Simulation summary

Formula; Symmetry; System; Theory; Remark; Result; experiment
N (elemental nitrogen); P42/mnm, no. 136; -; HSE06+D3; doubtful: two programs disagree under rVV10; "unit cell dimension a 3.981 Å; minimum first-shell coordination distance d_min of N 1.102 Å; maximum distance from N to its first-shell neighbors 1.102 Å"; -
Sc4Bi2AsTe; Cmmm, no. 65; -; DFT-r2SCAN; -; formation enthalpy -1.16 eV per atom; -
Pd2PtSn; P4/mmm, no. 123; -1.5% biaxial strain in the (001) plane; rVV10; -; volume per atom 16.8 A^3/atom; -
TiSiC2; P-4m2; at 15 GPa; HLE17; -; computed minimum direct energy gap 0.842 eV; -
MnZnGa; P4/nmm, no. 129; -; DFT (LDA); -; magnetization M 0.79 μ_B/atom; -
NiIn; P63/mmc; -; r2SCAN+rVV10; -; volume per atom 17.1 A^3/atom; -
Sn2HfSiO8; Imm2, no. 44; -; DFT-HSE06; -; electron effective mass m* 0.31 m0; -
NbTi3C2; Pm, no. 6; -; DFT-HSE06; -; computed electronic band gap 0.00 eV; -
Cu2HgSnTe4; I-42m, no. 121; -; DFT-PBEsol; -; "Voigt–Reuss–Hill shear modulus 19.17 GPa; VRH Young's modulus 51.16 GPa; c11 67.53 GPa; c12 43.31 GPa; c13 43.69 GPa; c33 66.97 GPa"; -
MoPt2; Immm, no. 71; -1% uniaxial strain along [100]; DFT-HSE06; -; volume per atom 14.8 A^3/atom; unstrained MoPt2 (Immm): volume = 15.06 Å³/atom (diffraction)
Ga3Al2P2Sb3; R3m, no. 160; -0.5% biaxial strain in the (0001) plane; DFT-PBEsol; -; lowest zone-center optical phonon frequency (negative if imaginary) 34.49 cm^-1; -
Zn2BiSbO6; R-3, no. 148; -; PBEsol+U+D3(BJ); -; compression modulus 146 GPa; -
Ba5N2S2; C2/m, no. 12; -; DFT-PBEsol; -; compression modulus 41 GPa; -
Ti2IrSi2; P4/mbm, no. 127; -; DFT (LDA); -; average DOS within approximately ±0.2 eV of the Fermi level 0.538 states/eV per atom; -
Ag2CdGeSe2Te2; C2, no. 5; -; DFT-HSE06; -; computed minimum direct energy gap 0.727 eV; -
trigonal barium silicide; -; -1.2% uniaxial strain along [0001]; PET-OMat-S (machine-learned potential); without LO-TO splitting; top zone-centre optical mode 382 cm^-1; BaSi2 (orthorhombic, Pnma): highest zone-centre phonon = 486 cm⁻¹ (film, Raman microscopy)
HgZn4Se4Te; Imm2; -; PET-MAD-S 1.6 (machine-learned potential); -; "lowest zone-center optical phonon frequency (negative if imaginary) 22.89 cm^-1; isotropic average of the lattice thermal conductivity tensor at 300 K 2.575 W/m-K; mean κ_lat of the monoisotopic crystal at T = 300 K 2.649 W/m-K"; -
AuSn; P6/mmm; on the lattice of CuSn; DFT-HSE06; doubtful; average DOS within approximately ±0.2 eV of the Fermi level 0.303 states/eV per atom; -
Al6As5Sb; P3m1, no. 156; -3% biaxial strain in the (0001) plane; DFT-HSE06; -; computed minimum direct energy gap 1.502 eV; -
Sr2CuSi; R3m, no. 160; -; DFT-HSE06; -; formation enthalpy -0.32 eV per atom; -
SrAu2SiS3Se; P1, no. 1; -; DFT-PBEsol; -; "hole effective mass (harmonic mean over directions) 0.420 m0; Voigt–Reuss–Hill shear modulus 9.34 GPa; VRH Young's modulus 25.46 GPa; Hill-averaged Poisson ratio 0.363; longitudinal acoustic velocity (polycrystalline average) 2.674 km s⁻¹"; -
Al7As6Sb; R3m; -; DFT (LDA); doubtful: it includes the strain energy of another functional's geometry; formation enthalpy -0.43 eV per atom; -
Ta2Zr3VN6; P-6m2, no. 187; -; DFT (LDA); -; average DOS within approximately ±0.4 eV of the Fermi level 0.414 states/eV per atom; -
D022 TaNi3; I4/mmm, no. 139; -1.2% biaxial strain in the (001) plane; WC; -; "average DOS within approximately ±0.2 eV of the Fermi level 0.366 states/eV per atom; mean Fermi speed 4.441 10⁵ m/s"; -